Calculated properties

DFT-PBEsol run on SiGe7 (No. 25) finished: volume = 22 Å³/atom
hybrid DFT (HSE06) run on Ir3NiSi2 (P-4m2) finished: energy of formation = -0.6 eV/atom
AM05 run on Mg4Sn3GeSb8 (No. 1) finished: theoretical smallest direct gap = 0.360 eV
DFT (r2SCAN) run on YAu2Si2 (No. 139) finished: lattice constant a = 4.245 Å, lattice constant c = 10.19 Å, density = 9.746 g/cm³, mean distance to the nearest neighbour = 2.576 Å, shortest distance from Y to its first shell of neighbours = 3.212 Å, longest distance from Y to its first shell of neighbours = 3.317 Å; vs experimental value: a = 4.23, c = 10.18 Å (ThCr2Si2 type, X-ray powder diffraction)
DFT (r2SCAN) run on Si2CGe (No. 31), under uniaxial strain of +2.4% in the [010] direction, other dimensions fixed finished: mean distance to the nearest neighbour = 2.044 Å, shortest distance from Si to its first shell of neighbours = 1.938 Å, longest distance from Si to its first shell of neighbours = 2.017 Å
DFT (r2SCAN) run on WMoCo2 (Cmmm) finished: volume = 13 Å³/atom
PET-OMat-S (machine-learned potential) run on MgO (No. 186) finished: lowest optical phonon at the zone centre (negative if imaginary) = 50.54 cm⁻¹
r2SCAN+rVV10 run on CsTlK2I4 (No. 10) finished: volume = 46 Å³/atom
hybrid DFT (HSE06) run on HfTi2SnC4 (P3m1) finished: theoretical band gap = 1.5 eV
DFT-PBEsol run on delafossite PdCoO2 (R-3m), at 7.5 GPa finished: resistivity from phonons at 300 K (in the basal plane) = 2.397 μΩ cm, resistivity from phonons at 300 K (along c) = 561.5 μΩ cm, electron-phonon coupling constant λ = 0.048, electrons' mean free path at 300 K = 58.97 nm; vs experimental value: PdCoO2 (delafossite, R-3m) at ambient pressure: resistivity 2100 μΩ cm (along c, 298 K); PdCoO2 (delafossite, R-3m) at ambient pressure: resistivity 2.6 μΩ cm (in the basal plane, 300 K, transport)
DFT (r2SCAN) run on HfTiZn2 (Fm-3m) finished: density of states within about 0.2 eV of the Fermi level = 0.325 states/eV per atom, mean Fermi velocity = 2.879 10⁵ m/s, Drude plasma energy (mean over directions) = 2.258 eV, resistivity times mean free path, ρλ (mean over directions) = 36.63 10⁻¹⁶ Ω m²
PET-OMAD-S (machine-learned potential) run on BaCuAs (No. 194) finished: shear modulus (Hill average) = 33.79 GPa, Young's modulus (Hill average) = 83.91 GPa, elastic constant C11 = 112.5 GPa, elastic constant C12 = 31.54 GPa, elastic constant C13 = 32.18 GPa, elastic constant C33 = 77.21 GPa
DFT-PBEsol run on YZn2Si2 (No. 12) (remark: without LO-TO splitting) finished: top optical phonon = 419 cm-1
SevenNet-l3i5 (machine-learned potential) run on Rh2AgIn3 (No. 123) (remark: without LO-TO splitting) finished: top optical phonon = 168 cm-1
HISS run on Mn6InGaC2 (No. 225), [001] axis strained uniaxially by +2% finished: theoretical band gap = 0.0 eV
DFT-PBEsol run on In2GaP3 (No. 119), ε_biax = -0.75% in the (001) plane finished: volume = 23 Å³/atom